First-principles data

At the LDA level, TiV3O8 (space group C2/m) (remark: doubtful: it includes the strain energy of another functional's geometry) shows a ΔHf of -2.91 eV per atom.

Experimentally, Ni3Sn (LT, P63/mmc) has a formation enthalpy of -99.6 kJ/mol, or -0.258 eV/atom (298 K, nominal composition Ni0.74Sn0.26, tin solution calorimetry). According to PET-OMat-S (machine-learned potential), Ni3Sn (space group Fm-3m) has a ΔHf of -0.13 eV per atom.

Experiment gives NaMo6Se8 (R-3) a volume of 20.66 Å³/atom (300 K, diffraction). At the GFN1-xTB (tight binding) level, NaMo₆Se₈ (space group R3̄) shows a V/N of 20.2 Å3/atom.

At the r2SCAN level, Li₂SrSnS₄ (space group I4̄2m) shows a low-frequency dielectric constant of 9.9.

According to r2SCAN, Ba2SrTi3O9 (space group Cmmm) (+2% biaxial strain in the (001) plane, other dimensions held) (remark: doubtful) has an orientationally averaged effective hole mass (harmonic average) of 1.229 m_0 and a strain energy of 12.01 meV per atom.

In the lab, Se (P3221) shows a volume of 26.10 Å³/atom (diffraction). At the vdW-DF level, trigonal Se shows a V/N of 29.7 Å3/atom.

At the GFN1-xTB (tight binding) level, Co₃NiSi₈ (space group R3̄m) (biaxially strained by -3% in the (0001) plane, cell otherwise fixed) shows a strain energy of 28.55 meV per atom and an average in-plane normal stress (+ tensile, − compressive) of -12.03 GPa.

At the HSE06@PBE level, Ge₃Si₃N₈ (space group P6̄) ((0001) in-plane biaxial strain of -1%) shows a calculated direct band gap of 4.932 eV.

According to HSEsol, CdTi2SnO6 (space group R3) has a calculated band gap Eg of 2.31 eV.

According to r2SCAN, Ta₄WN₅ (space group P6̄m2) (-1% strain applied along the [0001] axis) has a mean density of states in a window of roughly ±0.2 eV centred on EF of 0.210 states/eV per atom, a strain energy of 2.362 meV per atom and a uniaxial stress σ (positive in tension) of -7.180 GPa.

According to PBE, Mg₂ZnO₃ (space group P3̄m1) (+2% strain applied along the [0001] axis) has an average transverse strain of -0.371 %.

At the PBE level, Co₅Cu (space group P6̄m2) ((0001) in-plane biaxial strain of -1.5%) shows a net magnetic moment μ of 1.31 μ_B/atom.

In experiments on unstrained SiO2 (P3221), the volume is 12.54 Å³/atom (diffraction). At the PET-OMat-S (machine-learned potential) level, low quartz (SiO₂) ((0001) in-plane biaxial strain of -1%) shows a V/N of 13.1 Å3/atom.

At the PBEsol level, CrSnS₄ (space group Cmmm) (remark: doubtful: it includes the strain energy of another functional's geometry) shows a ΔHf of -0.33 eV per atom.

At the SevenNet-0 (machine-learned potential) level, wurtzite MgSe (+3.6% shear deformation between [0001] and [112̄0]) shows a strain energy of 1.832 meV per atom and a shear stress σs of 0.585 GPa.

At the r2SCAN level, InCuSc2O4 (space group P-6m2) shows a V/N of 13.5 Å3/atom.